PBEsol predicts that a (0001) film of TaGe2 (about 9 Å thick, with V for the outermost Ta) has an electron work function of 4.49 eV. PBEsol predicts that the (110) surface plane of copper (Cu) (space group Fm3̄m) (7.5 Å thin film) has an electron work function of 4.56 eV. Measurements on the (110) surface of Cu (Fm-3m) find a work function of 4.7 eV (fcc, (110) face). PBEsol gives ZnCdMg₂S₄ (112̄0) (space group R3̄m) (5.5 Å thin film) an electron work function of 4.70 eV. PBE+D3 predicts that Sn₄CuAu₃ (100) (space group C2/m) (16.1 Å thin film) has an electron work function of 4.60 eV. PBE predicts that AlCuNi (100) (space group I4mm) (4.4 Å thin film) has an electron work function of 4.50 eV. PBE predicts that the (100) surface plane of diplatinum silicide (Pt₂Si) (space group I4/mmm) (11.9 Å thin film) has an electron work function of 5.21 eV. Experimentally, Pt2Si (I4/mmm) has a work function of 5.6 eV. PBE+D3(BJ) gives an ultrathin sheet of niobium diselenide (NbSe₂) (space group P6₃/mmc) (1-layer-thick film) an electron work function of 5.51 eV. Experiment gives NbSe2 (P63/mmc) a work function of 5.9 eV. r2SCAN gives the (001) surface of FeSi-type RuSi (space group P213) (7.1 Å film) an electron work function of 4.70 eV. PBE gives the (010) surface of FeB-type TiSi (space group Pnma) (9.1 Å film) an electron work function of 3.90 eV. LDA gives an ultrathin sheet of 1T-tantalum disulfide (1-layer-thick film) an electron work function of 5.26 eV. As measured, TaS2 (P-3m1) has a work function of 5.2 eV. PBE gives the (010) surface of TiTaSi4 (space group Amm2) (3.6 Å film) an electron work function of 4.67 eV. r2SCAN+D3(BJ)-ATM gives TiHfN₂ (001) (space group Pmmn) (15.8 Å thin film) an electron work function of 3.87 eV. PBE predicts that the (010) surface of Nb6AsP5 (space group Imm2) (10.0 Å film) has an electron work function of 4.71 eV. PBE predicts that the (10-10) surface of MgYTl (space group P-62m) (13.1 Å film) has an electron work function of 3.42 eV. BLYP predicts that Ti₂Hf (100) (space group C2/m) (9.7 Å thin film) has an electron work function of 3.26 eV. r2SCAN gives ε-SnAg₃ (100) (7.2 Å thin film) an electron work function of 4.46 eV. r2SCAN gives an ultrathin sheet of In₂SbBi (space group P4mm) (1-layer-thick film) an electron work function of 4.81 eV. PBEsol predicts that ZnAgPt₂ (110) (space group P4/mmm) (4.0 Å thin film) has an electron work function of 5.21 eV. PBEsol predicts that the (110) surface of ZrTaSi4 (space group F222) (8.5 Å film) has an electron work function of 4.24 eV. LDA predicts that the (100) surface of TaNiAl2 (space group I-4m2) (5.6 Å film) has an electron work function of 4.54 eV. PBE+D3 gives an As-for-Te substitution in a sheet of Sb₂Se₂Te (14.3% As-doped) an electron work function of 5.44 eV. PW91 predicts that B1 hafnium nitride (001) (4.5 Å thin film) has an electron work function of 2.84 eV. When HfN (Fm-3m) is measured, the work function is 3.7 eV. SCAN gives an ultrathin sheet of WSSe (space group R3m) (N = 5 layers) (remark: doubtful) an electron work function of 5.80 eV. PBE gives a (101̄0) thin film of niobium nitride (NbN) (roughly 8 Å in thickness, outermost Nb sites occupied by Zr) an electron work function of 3.56 eV. r2SCAN+rVV10 gives CsCl-type ScMg (110) (12.6 Å thin film) an electron work function of 3.94 eV. PBEsol predicts that the (100) surface of HfZrAl6 (space group I4mm) (8.0 Å film) has an electron work function of 4.31 eV. PBEsol predicts that Ni₂PtFe (110) (space group Imma) (4.2 Å thin film) has an electron work function of 5.25 eV. r2SCAN predicts that the (100) surface of Sc2Ni2Sn (space group P4/mbm) (3.6 Å film) has an electron work function of 3.28 eV. BLYP gives the (0001) surface of InCu3O2 (space group R-3m) (9.7 Å film) (remark: doubtful) an electron work function of 4.29 eV. PBEsol gives SnFeAs (100) (space group Pmn2₁) (7.5 Å thin film) (remark: doubtful) an electron work function of 4.49 eV. PBEsol predicts that the (11-20) surface of Si2CGe (space group P63mc) (5.1 Å film) has an electron work function of 4.99 eV. PBE gives α-tungsten monoboride (110) (space group I4₁/amd) (6.6 Å thin film) an electron work function of 4.51 eV.